Compound	Symmetry	System	Method	Result	lab value
tetragonal Ca2Cl2O2Zn	I4/mmm	at 5 GPa	DFT (PBEsol)	volume strain εV -5.914 %	-
lead-tin yellow type I (O4Pb2Sn)	P4_2/mbc	(100)-plane biaxial strain: +2.4%	DFT (PBE)	cell volume per atom 18.6 Å^3/atom	-
GeSn7	P-43m	-	GFN1-xTB (tight binding)	cell volume per atom 32.7 Å^3/atom	-
orthorhombic Cd2S2SeSn	Imm2	-	DFT (PBEsol)	ΔEf -0.48 eV per atom	-
Mg5Zn3O8	R3m	-	MACE-MPA-0+D3(BJ) (machine-learned potential)	ΔEf -2.41 eV per atom	-
AgCrTe2	R3m	-	DFT-LDA	cell volume per atom 24.7 Å^3/atom	-
InAlO3	R-3	-	DFT (PBEsol)	calculated energy gap 2.58 eV	-
delta′-NbN	P63/mmc	+2% uniaxial strain along [0001]	MACE-MPA-0 (machine-learned potential)	strain energy 5.818 meV per atom; uniaxial tensile stress (negative in compression) 8.659 GPa	-
TiSi3O8	P3m1	+1.5% biaxial strain in the (10-10) plane	DFT-LDA	direction-averaged hole mass mh (harmonic mean) 1.422 mₑ	-
AuCd3	Pm-3m	+1.6% biaxial strain in the (001) plane	MACE-MPA-0 (machine-learned potential)	cell volume per atom 20.6 Å^3/atom	unstrained AuCd3 (P63cm): volume = 20.38 Å³/atom (diffraction)
HfSSe	C2/m	-	rev-vdW-DF2	cell volume per atom 23.4 Å^3/atom	-
L12 Pt3Zn	Pm-3m	-	DFT (PBE)	ρ_calc 17.82 g/cm3; average nearest-neighbour interatomic distance 2.778 angstrom; unit-cell edge length a 3.928 angstrom; Zn-site bond length averaged over the 12 nearest neighbours 2.778 angstrom	a = 3.89 Å (L1_2, stable below about 800 C)